First-principles data

tetragonal Zr2In3 in P4/m, tetragonal by DFT-r2SCAN => net magnetic moment 0.0 μB per atom
monoclinic Ca2Ir2Al in C2/c, monoclinic, non-spin-polarized by DFT-r2SCAN => volume 21 Å³ per atom
NaLu5Ti2O12 in P-1 by r2SCANh => calculated least direct gap 4.60 eV, density 8.40 g/cm³
HgIn2SiTe4 in I-42m by DFT-HSE06 => calculated least direct gap 0.39 eV, density 6.36 g/cm³, energy above competing phases 177 meV/atom
Te5O4F22 in I4/mmm by r2SCAN+rVV10 => net magnetic moment 0.0 μB per atom
rhombohedral HfFeCo4Sn2 in R-3m, rhombohedral by DFT-r2SCAN => density 10.34 g/cm³, energy above competing phases 68 meV/atom, cohesive energy 4.74 eV/atom, states at Fermi level 0.20 per eV per atom
cubic CsYbBr3 in Pm-3m, cubic by DFT-HSE06 => calculated band gap 3.0 eV
orthorhombic FeGe2AsO8 in Cmmm, orthorhombic by r2SCAN+U => calculated band gap 2.0 eV
chalcopyrite AgInS2 by HSEsol => volume 24 Å³ per atom [experiment: volume 24.16 Å³/atom (diffraction)]
tetragonal KLi6AsSe2 in P4/nmm, tetragonal by DFT-r2SCAN => calculated band gap 2.2 eV
hexagonal FePO4 in P6_3, hexagonal by r2SCAN+U => net magnetic moment 0.0 μB per atom
hexagonal W2FeBe3 in P6_3/mmc, hexagonal by DFT-PBE => net magnetic moment 0.0 μB per atom
monoclinic Co3Hf2F15 in P2/m, monoclinic by r2SCAN+U => net magnetic moment 0.0 μB per atom
monoclinic TaI4Br in C2/c, monoclinic by r2SCAN+D4 => volume 41 Å³ per atom
orthorhombic NbOF3 in Cmcm, orthorhombic by DFT-r2SCAN => formation energy -3.3 eV per atom
RbPt2B2 in Fddd by DFT-r2SCAN => density of B p states at the Fermi level 0.086 per eV per atom of any kind
monoclinic C6H2O2Cl4 in P2_1/c, monoclinic by r2SCAN+D4 => formation energy -0.4 eV per atom
rhombohedral Mn2Co4GaP in R-3m, rhombohedral by DFT-r2SCAN => density 8.36 g/cm³, energy above competing phases 22 meV/atom, cohesive energy 4.28 eV/atom, states at Fermi level 0.33 per eV per atom
Fe2Cr3O8 in C2/m by r2SCAN+U => formation energy -2.0 eV per atom
monoclinic Li2Eu2SbAs in P2_1/m, monoclinic by DFT-r2SCAN => bulk modulus 40 GPa
monoclinic Ba3Fe3O7 in C2/c, monoclinic by DFT-r2SCAN => density 5.84 g/cm³, cohesive energy 5.30 eV/atom
hexagonal KCH3 in P6_3mc, hexagonal by DFT-r2SCAN => net magnetic moment 0.0 μB per atom
LuIrTeO6 in P312 by DFT-HSE06 => volume 12 Å³ per atom
hexagonal NaBeP in P6_3/mmc, hexagonal by r2SCANh => formation energy -0.6 eV per atom
hexagonal Cs3Ag4Te3Cl in P-6m2, hexagonal by DFT-r2SCAN => formation energy -0.8 eV per atom
hexagonal K2Mg2(CO3)3 in P6_3/mmc, hexagonal by r2SCAN+rVV10 => volume 12 Å³ per atom
triclinic NaCuMn2F8 in P-1, triclinic by r2SCAN+U => net magnetic moment 0.7 μB per atom
Nb4Ni2C in Fd-3m by r2SCAN+rVV10 => volume 14 Å³ per atom
tetragonal CsLiZnO2 in I-4m2, tetragonal by DFT-r2SCAN => net magnetic moment 0.0 μB per atom
rhombohedral LiBe(CO3)F in R3, rhombohedral by DFT-HSE06 => calculated band gap 8.1 eV
monoclinic Gd2Cl3 in C2/m, monoclinic by DFT-PBE => largest atomic moment 6.93 μB, magnetisation 0.00 T, lead of parallel spins over the best other order -3 meV per magnetic atom [experiment: Gd2Cl3 (phase not stated): ordered moment 5.5 μB (single crystal, for Gd, Gd1 site (octahedra bases), not saturated at 14.5 K, neutron diffraction)]
tetragonal Pt8In2As in P4/mmm, tetragonal by DFT-r2SCAN => bulk modulus 213 GPa